DFT results

| formula | space group | system | theory | result | experiment |
|---|---|---|---|---|---|
| BeSiSb2 | I-42d | - | r2SCAN+rVV10 | formation energy 0.04 eV per atom | - |
| Y2PaC2 | P-3m1 | - | r2SCAN | net magnetic moment 0.09 μB per atom | - |
| InMo3N5 | P3m1 | - | r2SCAN | density 7.90 g/cm³; energy above competing phases 43 meV/atom; cohesive energy 5.22 eV/atom; states at Fermi level 0.11 per eV per atom | - |
| Sr2Mg12Pb7 | P-3 | - | r2SCAN | net magnetic moment 0.00 μB per atom | - |
| Ti3MoN5 | Pmma | - | r2SCAN | volume 10.3 Å³ per atom | - |
| Zr5O3 | C2 | - | r2SCAN | formation energy -2.19 eV per atom | - |
| V4MnFe3 | P-4m2 | (100) surface | r2SCAN | surface energy 2.44 J/m² | - |
| Zr3O | P6/mmm | - | PBEsol | volume 17.6 Å³ per atom | Zr3O (R-3c): volume = 17.83 Å³/atom (diffraction) |
| Zn11Fe2O14 | R3m | - | r2SCAN+U | density 5.60 g/cm³; energy above competing phases 28 meV/atom | - |
| HgCd2BeTe4 | Pmc2_1 | - | r2SCAN+rVV10 | density 6.32 g/cm³; energy above competing phases 16 meV/atom; cohesive energy 2.56 eV/atom | - |
| Mg3(PO4)2·8H2O | C2/m | - | r2SCAN+rVV10 | bulk modulus 52 GPa | - |
| RuOs2O6 | Pnnm | - | PBEsol+DMFT at 600 K | magnetic ions' share of the states at the poorer edge of the gap by DMFT, taken as 0 if there is no gap or a wide band sets it 0.00 % | - |
| RhTi4N3 | I4mm | - | r2SCAN | bulk modulus 250 GPa | - |
| IrZn2Sb | P4_2nm | - | r2SCAN+rVV10 | formation energy -0.09 eV per atom | - |
| Mn2SiTeF6 | C2 | - | r2SCAN+U | density 3.71 g/cm³ | - |
| HfAl4GeSb | P4/nmm | - | r2SCAN | formation energy -0.13 eV per atom | - |